LDA predicts that tetragonal intermetallic PaPd6Bi [P4/mmm] has a volume of 16.6 Å³/atom.
r²SCAN gives orthorhombic Sc3CO2 [Cmcm] an E_f of -2.27 eV per atom.
r²SCAN+U gives GaIrV2O8 [C2/m] a density of 5.74 g/cc and a signed distance to the hull of all other phases (positive above) of 25 meV per atom.
HSE predicts that tetragonal Hf3Ba4O9F2 [P4/nmm] has a calculated electronic band gap of 4.87 eV.
r²SCAN gives the (111) surface plane of orthorhombic titanium gallium germanide (Ti2GaGe3) [Pmma] a vacuum work function of 4.30 eV.
r²SCAN predicts that W3Ni4Pd4 [C2/m] has a G-modulus of 91 GPa and an E-modulus of 243 GPa.
DD-r²SCANH with spin-orbit coupling predicts that rhombohedral InAlB2O6 [R32] has a calculated electronic band gap of 7.33 eV.
r²SCAN predicts that BaCe2O4 [Pnma] has a volume of 17.4 Å³/atom.
r²SCAN+rVV10 gives monoclinic GeOsS [P21/c] a bulk modulus K of 172 GPa.
r²SCAN+rVV10 predicts that the (001) surface of Ag2CdSnTe3S [Cm] has an E_surf of 0.33 J m-2.
r²SCAN predicts that the (111) surface plane of orthorhombic calcium hafnium oxide (Ca2HfO4) [Pbam] (remark: on (111), next to Ca and O) has a DFT-r2SCAN reaction barrier for H2 dissociation starting from the free molecule and clean surface of 0.06 eV, an energy barrier for H2 dissociation from the molecularly adsorbed state (r²SCAN) of 0.21 eV, a r2SCAN transition-state energy for H2 dissociation of 0.06 eV and a r2SCAN dissociative adsorption energy of H2 (adjacent fragments) of -0.21 eV.
HSE gives orthorhombic lithium zinc aluminum oxide (LiZn2AlO4) [Pmn21] an E_f of -2.19 eV per atom.
r²SCAN predicts that rhombohedral zinc platinum oxide (ZnPt3O7) [R-3] has a magnetic moment of 0.00 μ_B/atom.
r²SCAN gives tetragonal HfGeTe [P4/nmm] a density of 8.83 g/cc, a signed distance to the hull of all other phases (positive above) of -23 meV per atom, an E_coh per atom of 4.93 eV per atom and an electronic DOS g(E_F) of 0.20 per eV per atom. When it is measured, the density is 9.88 g/cm³ (tetragonal, X-ray density).
r²SCAN predicts that trigonal nickel indium germanide (Ni2In2Ge) [P-3m1] has a density of 8.58 g/cc, a signed distance to the hull of all other phases (positive above) of 59 meV per atom, an E_coh per atom of 3.75 eV per atom and an electronic DOS g(E_F) of 0.33 per eV per atom.
r²SCAN predicts that orthorhombic barium terbium oxide (BaTb2O4) [Cmcm] (remark: 4f levels left out) has a calculated electronic band gap of 3.32 eV.
r²SCAN+D4 gives monoclinic GeSiSe4 [P21] an E_f of -0.41 eV per atom.
r²SCAN+U (on a learned potential's structures, which DFT didn't relax again where its forces were small, with any size correction from that potential's own relaxations) predicts that orthorhombic potassium manganese fluoride (KMn2F5) [Cmmm] (ion: F, by: vacancy, directions: 1) has a V_F hopping barrier E_mig for the easiest percolating pathway of 0.38 eV.
r²SCAN predicts that orthorhombic copper manganese selenide (Cu5MnSe4) [Imma] has a volume of 18.5 Å³/atom.
r²SCAN predicts that B2 RhSc has a volume of 16.6 Å³/atom. Experimentally, RhSc (Pm-3m) has a volume of 16.45 Å³/atom (diffraction).
r²SCAN gives orthorhombic ruthenium gallium aluminum germanide (Ru4GaAl4Ge) [Amm2] a magnetic moment of 0.00 μ_B/atom.
r²SCAN+rVV10 predicts that the (110) surface plane of monoclinic La3Sb3N [C2/m] has an E_surf of 0.70 J m-2.
r²SCAN+rVV10 gives Sn3GeS8 [R-3m] a bulk modulus K of 36 GPa.
r²SCAN+rVV10 predicts that tetragonal barium iridium boride (Ba5Ir6B6) [I4/mmm] has a calculated electronic band gap of 0.00 eV.
r²SCAN gives rhombohedral cadmium titanium nitride (Cd4Ti8N7) [R-3m] a density of 6.69 g/cc, a signed distance to the hull of all other phases (positive above) of 25 meV per atom, an E_coh per atom of 5.42 eV per atom and an electronic DOS g(E_F) of 0.43 per eV per atom.
r²SCAN+rVV10 gives triclinic Bi4PtRh3SrK [P-1] a calculated electronic band gap of 0.00 eV.
r²SCAN gives Nb16InPbSi6C8 [P-6m2] a volume of 14.5 Å³/atom.
r²SCAN predicts that the (30-1) surface plane of monoclinic intermetallic Pd5Tl3 [C2/c] has a vacuum work function of 4.37 eV.
r²SCAN gives tetragonal praseodymium samarium germanide (Pr3Sm2Ge3) [P4/m] a volume of 27.5 Å³/atom.
r²SCAN+rVV10 gives orthorhombic copper mercury iodide (Cu3Hg2I7) [C2221] an E_f of -0.25 eV per atom.
r²SCAN predicts that orthorhombic intermetallic CaLa2Co [Pnma] has a bulk modulus K of 24 GPa.
r²SCAN+rVV10 predicts that RbBi2 [P63/mmc] has a magnetic moment of 0.00 μ_B/atom.